DFT results

Within DFT-PBEsol, Ba2SbAsO7 in Imma is found to have a transverse speed of sound in a polycrystal of 3.484 km/s and an elastic Debye temperature of 480.6 K.

Pd3Si2 in R-3m was studied in r²SCAN+SOC, where its density of states within about 0.2 eV of the Fermi level equals 0.426 states/eV per atom.

Within r²SCAN+rVV10, ordered Hf0.2Ti0.8Se2 in P-3m1 is found to have a density of 5.659 g/cm³, a mean distance to the nearest neighbour of 2.575 Å, a lattice constant a of 3.589 Å, a lattice constant c of 30.50 Å and a mean distance from the Ti site to its 6 nearest neighbours of 2.561 Å.

Within r²SCAN+rVV10, ThCdNAs in R-3m (under uniaxial strain of +0.75% in the [11-20] direction) is found to have an energy relative to the unstrained cell of 0.460 meV/atom and a uniaxial stress, positive in tension of 0.948 GPa.

TiTaAl2 in Cmmm was studied in DFT-PBEsol, where its volume equals 16.0 Å³/atom.

Experiment gives Ba2GeS4 (Pnma) a volume of 26.92 Å³/atom (diffraction). Within MACE-MPA-0 (machine-learned potential), Ba2GeS4 in Ama2 is found to have a volume of 30.2 Å³/atom.

GeSi2 in P-3m1 ((0001) biaxial strain, ε = +0.5%) was studied in evGW@r²SCAN, where its calculated band gap equals 1.09 eV.

Within DFT (LDA), Al6PAs2Sb3 in P3m1 ((0001) biaxial strain, ε = -1.5%) is found to have a calculated smallest direct gap of 0.331 eV.

Within Hartree-Fock, SnTaNbO6 in Cm ((001) biaxial strain, ε = -1%) (remark: doubtful: it relaxed to a cell whose proportions differ from the given one's by over 8%) is found to have an energy relative to the unstrained cell of 1.992 meV/atom and a mean in-plane stress, positive in tension of -1.959 GPa.

Within DFT-PBEsol, Ag4IClBr2 in I-4 is found to have a calculated smallest direct gap of 0.986 eV.

Within hybrid DFT (HSE06), Ba3SrNb2O9 in P-3m1 ((0001) biaxial strain, ε = +1.2%) is found to have a calculated smallest direct gap of 4.401 eV.

BaSr5SSe3Te2 in Cm (under uniaxial strain of -0.8% in the [100] direction) was studied in DFT-PBEsol (remark: without LO-TO splitting), where its highest zone-center phonon equals 189 cm-1.

Within DFT (r2SCAN), ordered Sn1.5Ge1.5Pb2 in R3m is found to have a calculated band gap of 0.00 eV.

InGa5BAs7 in R3m (-3% uniaxial strain along [0001]) was studied in HISS, where its calculated smallest direct gap equals 0.447 eV, its energy relative to the unstrained cell equals 10.84 meV/atom and its uniaxial stress, positive in tension equals -5.246 GPa.

Within DFT-PBEsol, CdSiBi2 in I-42d (under uniaxial strain of +2% in the [100] direction) is found to have a calculated band gap of 0.00 eV.

Within DFT-PBEsol, Sn2TaNbO7 in Cm (under uniaxial strain of +1% in the [001] direction) is found to have a lowest optical phonon at the zone centre (negative if imaginary) of 50.78 cm⁻¹, a mean electronic relative permittivity of 6.559 and a long-wavelength refractive index (mean over directions) of 2.561.

Zr4AgIn in P2/m was studied in hybrid DFT (HSE06), where its volume equals 22.0 Å³/atom.

ScCdGa in P-6m2 was studied in vdW-DF2, where its calculated band gap equals 0.00 eV.

Within PET-OMAD-S (machine-learned potential), SrGa3Al in I4mm is found to have a formation energy of -0.38 eV/atom.

Within PET-OMat-S (machine-learned potential), La2PSe in P4/mmm is found to have a bulk modulus of 71 GPa.

Within PBEsol+DMFT, VAl2 in Cmmm is found to have a largest lasting moment of a d shell in the paramagnet of 0.455 μB, a largest instantaneous moment of a d shell of 1.938 μB and a mass enhancement of the quasiparticles of 1.419.

Hf3ZrGa2C2 in P3m1 was studied in DFT-PBEsol, where its bulk modulus equals 146 GPa.

NbHfCN in R3m was studied in DFT (r2SCAN) (remark: without LO-TO splitting), where its highest zone-center phonon equals 646 cm-1.

Ag2HgSnS2TeSe in P1 was studied in DFT-PBEsol, where its bulk modulus equals 50 GPa.